Simulation summary

- AuRhLa$_{2}$C (P4/mmm): DFT-HSE06 average volume per atom 22.1 Å³ per atom
- Cs2Te5 (C2/m): DFT-r2SCAN average volume per atom 43.7 Å³ per atom
- ReO3-type WO$_{3}$, [001]–[110] shear strain: +6.75%: HISS+SOC calculated minimum direct energy gap 3.070 eV, strain-induced change in total energy 15.89 meV atom⁻¹, τ$_{shear}$ 5.681 GPa; vs measured: unstrained WO3 (P21/c): smallest direct gap = 3.5 eV (direct optical gap, photoelectrochemical)
- Pt2Cl5F3 (Cm): DFT-PBEsol calculated E$_{gap}$ 0.56 eV
- ordered Cs$_{0.75}$K$_{0.25}$Au (Pm$\bar{3}$m): PBEsol+D3 average volume per atom 37.5 Å³ per atom
- NiZnTe (F-43m): DFT-PBEsol lowest ω$_{opt}$(Γ) (< 0 if imaginary) 139.5 cm^-1
- In4N3As (P3m1), -1.2% uniaxial strain along [0001]: DFT-PBEsol lowest ω$_{opt}$(Γ) (< 0 if imaginary) 31.64 cm^-1
- ZrNi2As2 (I4/mmm): DFT-r2SCAN enthalpy of formation -0.57 eV/atom
- In$_{2}$ZnAu (P6$_{3}$/mmc): optB88-vdW mean density of states in a window of roughly ±0.2 eV centred on E$_{F}$ 0.345 states/eV per atom
- ordered Mg$_{0.5}$Cd$_{0.5}$Se (R3m): DFT-PBEsol lowest ω$_{opt}$(Γ) (< 0 if imaginary) 43.58 cm^-1
- ZnTe (R3m): DFT-r2SCAN (remark: without LO-TO splitting) highest optical phonon frequency at Γ 200 cm^-1; vs measured: ZnTe (F-43m): highest zone-centre phonon = 176.8 cm⁻¹ (inelastic neutron scattering at room temperature)
- InMgCa (P4/nmm), at 3 gigapascals: DFT-r2SCAN mean density of states in a window of roughly ±0.2 eV centred on E$_{F}$ 0.378 states/eV per atom
- ordered Ta$_{0.5}$Nb$_{0.5}$W (Fm$\bar{3}$m): optB88-vdW mean density of states in a window of roughly ±0.2 eV centred on E$_{F}$ 0.700 states/eV per atom, Fermi velocity averaged over the Fermi surface 6.929 10⁵ m/s, isotropic shear modulus μ (Hill approximation) 80.23 GPa, VRH Young's modulus 217.0 GPa, elastic modulus C$_{11}$ 378.7 GPa, elastic modulus C$_{12}$ 177.7 GPa
- Ga2Al4AsSb5 (P3m1): optB88-vdW average volume per atom 29.2 Å³ per atom
- CoMo$_{2}$Ti$_{3}$ (P4/mmm): DFT-PBEsol mean density of states in a window of roughly ±0.2 eV centred on E$_{F}$ 1.105 states/eV per atom, spin polarization ratio near the Fermi energy -0.86 %, maximum local spin moment 0.419 Bohr magnetons
- Au$_{2}$MoZr$_{3}$ (P4/mmm): mBEEF mean density of states in a window of roughly ±0.2 eV centred on E$_{F}$ 0.842 states/eV per atom
- Al$_{4}$Co$_{2}$Fe (I4/mmm): BEEF-vdW mean density of states in a window of roughly ±0.2 eV centred on E$_{F}$ 0.392 states/eV per atom, spin polarization ratio near the Fermi energy 13.57 %, maximum local spin moment 0.382 Bohr magnetons
- Li$_{2}$ThSr$_{2}$Se$_{5}$ (C2/m): DFT-r2SCAN hole eff. mass (directional harmonic avg.) 0.606 m0
- FrCsAgInCl6 (F-43m): DFT-PBEsol (remark: doubtful) static ε$_{r}$ 9.7
- Ag$_{2}$PdNiO$_{4}$ (P2/m): DFT-HSE06 calculated E$_{gap}$ 1.06 eV
- ordered AlP$_{0.6}$As$_{0.4}$ (Cm): BEEF-vdW enthalpy of formation -0.58 eV/atom
- AgMgRbTe$_{2}$ (I$\bar{4}$m2), +1% axial strain in the [001] direction: PET-OMat-S (machine-learned potential) average volume per atom 33.2 Å³ per atom
- Cu$_{4}$ZrMg$_{3}$ (Im$\bar{3}$m): PET-OMat-S (machine-learned potential) polycrystalline longitudinal elastic wave velocity v$_{l}$ 4.569 km/s, v$_{t}$ (polycrystal) 2.190 km/s, elastic Debye temperature θ$_{D}$ 288.9 K
- KGaC2O6 (R-3): DFT-PBEsol static ε$_{r}$ 7.2